DFT results

1. hexagonal FeYO3 in P6_3/mmc: r²SCAN+U average volume per atom 12.6 Å³ per atom; vs experimental value: FeYO3 (Pnma): volume = 11.19 Å³/atom (diffraction)
2. K2Pu3O8(SeO3)2 in P-1: r²SCAN+U energy above the convex hull 42 meV/atom, ρ_calc 5.60 g/cm^3
3. orthorhombic Zn2Cu in Cmcm: r2SCAN interband contribution to ε2 at 0.5 eV 46, interband contribution to ε2 at 0.75 eV 14, interband contribution to ε2 at 1 eV 7.8, interband contribution to ε2 at 1.25 eV 4.6, interband contribution to ε2 at 1.5 eV 4.7, interband contribution to ε2 at 2 eV 6.2
4. NiPt3 in P63/mmc: r2SCAN net magnetic moment μ 0.00 μ_B/atom
5. CaCu4P2 in P42/mnm: r2SCAN maximum ρλ over the transport axes 45.7 ×10⁻¹⁶ Ω m²
6. tetragonal Rh9Mn2Cr in P4/mmm: r2SCAN bulk modulus K 225 GPa
7. RbNaHg2Br6 in R-3: r²SCAN+rVV10 EFG Vzz (Rb) -2.84 ×10²¹ V/m², η of the EFG at Rb 0.00, Rb NQCC (absolute value) 9.16 MHz, highest Rb NQR frequency 4.58 MHz, EFG Vzz (Na) 0.036 ×10²¹ V/m², η of the EFG at Na 0.00
8. trigonal Pt2PdLaSi2 in P-3m1: r2SCAN average Bader charge of La 1.71 e, average Bader charge of Pd -0.19 e, average Bader charge of Pt -1.59 e, average Bader charge of Si 0.83 e
9. monoclinic VPbRbBr6 in C2: HSE06 calculated energy band gap 2.14 eV
10. tetragonal CoCs3Br5 in I4/mcm: r²SCAN+U+rVV10 elastic constant C11 21.6 GPa, elastic constant C12 8.2 GPa, elastic constant C13 12.0 GPa, elastic constant C33 23.1 GPa, elastic constant C44 12.2 GPa, elastic constant C66 9.1 GPa
11. tetragonal Sc5AuSe4 in I4/m: r2SCAN dNN(Au–Sc) 2.70 Å, dNN(Sc–Se) 2.73 Å
12. orthorhombic La4SbTe3 in Cmmm: r²SCAN+rVV10 EFG Vzz (Sb) -0.95 ×10²¹ V/m², η of the EFG at Sb 0.28, Sb NQCC (absolute value) 12.5 MHz, highest Sb NQR frequency 3.70 MHz